- Si6H22N2O6P2 (P21/c, no. 14): r2SCAN+D3(BJ) calculated band-gap energy 4.43 eV
- Cs2PdHg2Cl8 (C2/m), on the lattice of Tl2PdHg2Cl8: DD-r2SCANH calculated band-gap energy 4.46 eV
- β-Sn (I41/amd, no. 141), +6.75% shear strain between [110] and [001]: DFT (PBEsol) calculated band-gap energy 0.00 eV [lab value: unstrained Sn (I41/amd): band gap = 0 eV (a metal, no gap)]
- FeCrB4 (P6/mmm, no. 191): HSEsol (remark: doubtful: it relaxed to a cell whose proportions differ from the given one's by over 8%) calculated band-gap energy 0.00 eV
- Sr4Ag3Sn (Pmm2), +1% biaxial strain in the (001) plane: r2SCAN meta-GGA calculated band-gap energy 0.00 eV
- NbTaSc2N4O2 (Pm, no. 6): HLE16 calculated band-gap energy 2.31 eV
- InCuSeS (Cc, no. 9): GW (G0W0 from r2SCAN) calculated band-gap energy 0.34 eV [lab value: InCuSeS (alloy, I-42d): band gap = 1.2 eV]
- MoCo (Pm-3m), on the lattice of TiCo: r2SCAN+SOC calculated band-gap energy 0.00 eV
- monoclinic Ga2Se3, -1% uniaxial strain along [001]: HSE06 hybrid DFT calculated band-gap energy 2.12 eV [lab value: unstrained Ga2Se3 (β, Cc): band gap = 1.98 eV (300 K, indirect, optical absorption)]
- hexagonal GaTe, at 2 GPa: HSE06+D3(BJ) calculated band-gap energy 0.59 eV [lab value: GaTe (P63/mmc): smallest direct gap = 1.45 eV (film, optical transmission)]
- rhombohedral Al4C3, +2.25% shear strain between [0001] and [11-20]: DFT (PBEsol) calculated band-gap energy 1.19 eV [lab value: unstrained Al4C3 (R-3m): band gap = 2.3 eV (single crystal, optical absorption)]
- beta1-Cu3Al (Fm-3m), +1% uniaxial strain along [111], other dimensions held: HSE06 hybrid DFT calculated band-gap energy 0.00 eV
- Cs2Te3 (Cmc21, no. 36), -1% uniaxial strain along [100]: DFT (PBEsol) calculated band-gap energy 0.50 eV
- Ga4Cu3PdBa2 (P-4m2, no. 115): HSE12s calculated band-gap energy 0.00 eV
- C26H10N4 (P-1, no. 2), at 4 GPa: r2SCAN50 (remark: doubtful: the k-mesh, or the interpolation on it, may be too coarse) calculated band-gap energy 2.31 eV
- VSiP (P4/nmm, no. 129): PBEsol+DMFT calculated band-gap energy 0.00 eV
- C2H12F6N6Ti (C2/m, no. 12), +2.4% biaxial strain in the (001) plane, other dimensions held: GW (G0W0 from r2SCAN) calculated band-gap energy 7.44 eV
- SnHgLi2S2Te2 (Fmm2, no. 42): TASK calculated band-gap energy 1.13 eV
- Al3InPAs3 (P3m1, no. 156): ωB97X calculated band-gap energy 6.01 eV
- ZnGa2S4 (P-3m1): SOGGA11-X calculated band-gap energy 3.54 eV
- Ta2ZrC3 (I4/mmm, no. 139), +2.4% uniaxial strain along [100]: r2SCAN meta-GGA calculated band-gap energy 0.00 eV
- Hg4MgS5 (P3m1, no. 156), -1% uniaxial strain along [1-100]: DFT (PBEsol) calculated band-gap energy 0.00 eV
- Sb3Te4 (R-3m, no. 166): LDA (VWN) calculated band-gap energy 0.00 eV
- RbCs3Cl4 (Im-3m, no. 229): rev-vdW-DF2 calculated band-gap energy 4.87 eV